First-principles data

AlB2-type hafnium diboride (P6/mmm, #191) by rVV10 -> volume per atom 10.0 A^3/atom [measured: volume 9.90 Å³/atom (diffraction)]